Simulation summary

| compound | space group | case | method | result | measured |
|---|---|---|---|---|---|
| WZ gallium arsenide | - | under biaxial strain of -1.5% in the (0001) plane | RPBE | mean atomic volume 23.8 Å3/atom | unstrained GaAs (F-43m): volume 22.59 Å³/atom (diffraction) |
| Al3AsSb2 | P3m1 | +1.5% biaxial strain in the (11-20) plane | LDA | lowest q = 0 optical phonon frequency ν_opt (minus sign if imaginary) 49.39 cm⁻¹ | - |